First-principles data

Crystal & Space group & System & Method & Remark & Result & measured \\
\hline
Au3 Fe2 Ni3 & P4̄m2 & - & PBEsol & - & density of states within about 0.2 eV of the Fermi level 1.119 states/eV per atom; spin polarisation near the Fermi level -76.79 %; largest spin moment on one atom 3.169 μB & - \\
Cd4 Hg1 Se5 & P3m1 & P3m1 order with 10% unlike pairs & Stillinger-Weber (force field) & - & energy relative to the P3m1 order with 20% unlike pairs -0.003 meV/atom & - \\
Hg5 S3 Se2 & Cm & - & Stillinger-Weber (force field) & - & bulk modulus 61 GPa & - \\
Al2 As1 P1 & R3m & - & PBE & doubtful: it includes the strain energy of another functional's geometry & formation energy -0.55 eV/atom & - \\
Mo1 S4 Sn1 & P6̄m2 & - & r2SCAN+D3(BJ) & - & density 4.737 g/cm³; mean distance to the nearest neighbour 2.496 Å; lattice constant a 3.375 Å; lattice constant c 12.19 Å; mean distance from the Sn site to its 6 nearest neighbours 2.538 Å & - \\
hexagonal WO3 & P6/mmm & at 15 GPa & PBEsol & - & volume 13.9 Å³/atom & WO3 (P6/mmm) at ambient pressure: volume 14.99 Å³/atom (diffraction) \\
Ni5 Pt1 & P2/m & - & LDA (VWN) & - & density of states within about 0.2 eV of the Fermi level 1.773 states/eV per atom; spin polarisation near the Fermi level -72.95 %; largest spin moment on one atom 0.718 μB & - \\
As4 Ba1 O12 Sr1 & P2/m & - & RPBE & - & mean electron effective mass 0.48 m_e & - \\
Co1 Ni1 & R3̄m & - & PBEsol & - & density of states within about 0.2 eV of the Fermi level 1.069 states/eV per atom; mean Fermi velocity 3.519 10⁵ m/s; spin polarisation near the Fermi level -71.64 %; largest spin moment on one atom 1.730 μB & Co1 Ni1 (alloy, Fm-3m): ordered moment 1.8 μB (for Co, neutron diffuse scattering) \\
Br3 Cd1 Rb1 & Pm3̄m & - & rSCAN & - & volume 33.4 Å³/atom & - \\
Ge1 Ni2 Pt2 Si3 & P4mm & - & PBE & - & lattice constant a 3.358 Å; lattice constant c 9.822 Å; density 9.962 g/cm³; mean distance to the nearest neighbour 2.351 Å; shortest distance from Pt to its first shell of neighbours 2.405 Å; longest distance from Pt to its first shell of neighbours 2.977 Å & - \\
Al4AsPSb2 & Pm & - & PBE & - & calculated smallest direct gap 0.791 eV & - \\